Computed values

Compound, Space group, Case, Functional, Remark, Result, observed
Pd3Au, "I4/mmm, #139", -2.25% biaxial strain parallel to (100), r2SCAN meta-GGA, -, electronic density of states near the Fermi level (within about 0.2 eV) 1.413 states/eV per atom; average Fermi velocity 2.496 10⁵ m/s; energy relative to the unstrained structure 5.137 meV per atom; average in-plane stress (σxx + σyy)/2 (tensile > 0) -2.705 GPa, -
ordered Ga0.25Al0.75N, "Amm2, #38", -, DFT (PBEsol), -, minimum optical phonon frequency ω_min at the Γ point (imaginary modes negative) 168.6 1/cm; average κL at 300 K 122.9 W/m·K; mean κ_lat of the monoisotopic crystal at T = 300 K 128.3 W/m·K, -
antifluorite Li2Te, Fm-3m, "-1.5% biaxial strain in the (001) plane, other dimensions held", HSE06 hybrid DFT, -, minimum optical phonon frequency ω_min at the Γ point (imaginary modes negative) 266.2 1/cm, -
AgBi2PO6, "P2/m, #10", -, r2SCAN meta-GGA, -, ω_max(Γ) of the simulation cell 596.0 1/cm, -
Ga4Al2As3P3, "P3m1, #156", -, HISS, -, calculated smallest valence-to-conduction band gap at the same k-point 2.230 eV; mh* (harmonic average over directions) 0.282 m₀, -
ordered Na0.5Li0.5HS, "C2, #5", -, DFT (PBEsol), -, unit cell dimension a 5.693 Å; unit-cell edge length b 5.670 Å; lattice constant c 6.695 Å; ρ 1.480 g/cm^3; mean NN distance 1.784 Å; angle β between the conventional lattice vectors a and c 94.10 deg, -
MnRhCoSi, "F-43m, #216", -, HSE06 hybrid DFT, -, "elastic stiffness c44 110.5 GPa; maximum site-projected spin moment 3.839 μ_B; isotropic Poisson ratio (VRH) 0.296; speed of sound (longitudinal, polycrystalline) 6.079 km s⁻¹; isotropic aggregate VS 3.273 km s⁻¹; θD^el 470.1 K", -
AuIn3Sb2Te2, "P-4m2, #115", -, SevenNet-0 (machine-learned potential), -, incompressibility 37 GPa, -
RhPt2Zn4, I4/mmm, -, DFT (PBEsol), -, formation energy from the elements -0.43 eV atom⁻¹, -
m-LaNbO4, -, -, DFT (PBEsol), -, volume per atom 13.6 Å³ per atom, volume = 13.95 Å³/atom (diffraction)
Hg3NI3, Pm, -, r2SCAN meta-GGA, -, calculated band gap 0.26 eV, -
InGa4P3Sb2, R3m, -, HSE06 hybrid DFT, -, calculated band gap 0.17 eV, -
Sc6As3Te2Se, "C2/m, #12", -, r2SCAN meta-GGA, -, volume per atom 22.2 Å³ per atom, -
PtGe2, "Pnnm, #58", -, TPSS, -, formation energy from the elements -0.34 eV atom⁻¹, -
ordered YClI1.5Br0.5, "P1, #1", -, HLE16, doubtful, effective mass of electrons 2.83 m₀, -
BSF, "P21/m, #11", -, HSE06+D3, -, unit cell dimension a 5.154 Å; unit-cell edge length b 3.055 Å; lattice constant c 6.060 Å; ρ 2.172 g/cm^3; mean NN distance 1.543 Å; angle β between the conventional lattice vectors a and c 97.63 deg, -